Computed values

α-quartz silicon dioxide (0001) surface, 5.5-Å-thick slab / DFT (PBE) / electron affinity χ 4.86 eV; vs lab value: SiO2 (amorphous): electron affinity 0.9 eV (300 K, approximate)
tetragonal Nb5CN4 [I4/m, No. 87], neutral Nb monovacancy (next to 2 C and 4 N), 30-atom supercell, referenced to the pure elements / PET-OMAD-S (machine-learned potential) / E_form 1.35 eV
Pt3Te5Se [R3], neutral Pt-on-Te antisite (site 1 of 3), 36-atom cell / DFT (PBE) (remark: doubtful) / mean density of states in a window of roughly ±0.4 eV centred on E_F 0.363 states/eV per atom
Bi4Se3SI4 [Pm] / DFT (PBEsol) / electron effective mass m* 0.28 m0
monoclinic Ge3Si3N8 [Pm, No. 6] / DFT (PBEsol) / mean Si–neighbor distance (4 nearest neighbors) 1.750 Å
Ni2InSb [Pmn21] / DFT (PBE) / heat of formation -0.15 eV atom⁻¹
rhombohedral Zr2N2ClBr [R3m, No. 160], two-dimensional crystal, 1-layer-thick film / PBE+D3(BJ) / average distance from each atom to its closest neighbor 2.364 Å / thickness between the outermost atoms 6.405 Å / length of lattice vector a 3.618 Å
zinc-blende GaP [F-43m], (110) surface, 7.8 Å film / DFT (PBE) / average distance from each atom to its closest neighbor 2.357 Å / distance between the top and bottom atomic planes of the slab 6.282 Å / shortest nearest-neighbor distance 2.344 Å
monoclinic Ge2SeS [Pm, No. 6] / GW (G₀W₀@PBE) / calculated bandgap energy 0.27 eV; vs lab value: Ge2SeS (alloy, Pnma): band gap 1.38 eV (polarised absorption and photoreflectance)
orthorhombic PdCoIr2Si8 [Cmmm, No. 65], Cu atom occupying an Ir lattice site, substituted fraction x = 1/4 / DFT-LDA / substitutional energy 1.88 eV
rhombohedral Cd4Hg4Te3SSe4 [R3m, No. 160] / Stillinger-Weber (force field) / K_0 49 GPa
orthorhombic Cd3Se2Te [Cmc21, No. 36], Sb atom occupying a Se lattice site, substituted fraction x = 1/12 / DFT (PBEsol) / calculated maximum bandgap in the neighbourhood of the Fermi energy 0.282 eV / calculated ε(lowest unoccupied) − ε(highest occupied) 0.000 eV
vacancy-ordered double perovskite cesium hexachlorostannate(IV) / PBEsol+D3(BJ) / calculated min. direct gap 2.651 eV; vs lab value: band gap 3.9 eV (vacancy-ordered double perovskite)
orthorhombic CoNi3Si8 [Pmmm, No. 47], Mn atom occupying a Ni lattice site (site 1 of 2), substituted fraction x = 1/6 / DFT (PBE) / mean density of states in a window of roughly ±0.4 eV centred on E_F 0.280 states/eV per atom
beta-manganese(II) pyrovanadate [C2/m, No. 12] / MACE-MPA-0 (machine-learned potential) (remark: not the ground state) / K_0 103 GPa
tetragonal Ga2AlPAs2 [I-4m2, No. 119], neutral P on the Ga site, 30-atom supercell, referenced to the pure elements / r2SCAN meta-GGA (remark: doubtful: it includes the strain energy of another functional's geometry) / E_form 2.95 eV